First-principles data

At the DFT (r2SCAN) level, tetragonal MnFeCo₂ (P4/mmm) shows a largest atom-resolved magnetic moment of 3.12 μ_B, a magnetisation μ_0M of 2.30 T, a magnitude of the spin polarization at the Fermi level of 46 % and an energy change from FM to the most stable non-FM ordering of 191 meV per magnetic atom.

At the DFT (r2SCAN) level, monoclinic YNi₃ZnAl (P2/m) shows a theoretical density of 6.81 g/cc, a decomposition energy (negative if stable) of 17 meV per atom, an E_coh of 4.34 eV/atom and a density of states at the Fermi level of 0.58 per eV per atom.

At the DFT (r2SCAN) level, orthorhombic CsAlO₂ (Cmce) shows an average volume per atom of 19 Å3/atom. In experiments on CsAlO2 (Fd-3m), the volume is 16.60 Å³/atom (diffraction).

At the hybrid DFT (HSE06) level, monoclinic H₂Si₂CO₃ (C2) shows a magnetic moment per atom of 0.0 μB/atom.

At the DFT (r2SCAN) level, orthorhombic Cr₂Fe₃NiPt₂ (Fmmm) shows a largest atom-resolved magnetic moment of 3.17 μ_B, a magnetisation μ_0M of 0.20 T, a magnitude of the spin polarization at the Fermi level of 86 % and an energy change from FM to the most stable non-FM ordering of -319 meV per magnetic atom.

At the r2SCAN+rVV10 level, hexagonal HoO(OH) (P6₃mc) (remark: 4f moments left out) shows a magnetic moment per atom of 0.0 μB/atom.

According to DFT (r2SCAN), CaBeSiO4 (P1) has an average volume per atom of 11 Å3/atom.

At the DFT (r2SCAN) level, monoclinic Zr₃Be₅Zn (Cm) shows a shear modulus G of 92 GPa and a modulus of elasticity in tension of 221 GPa.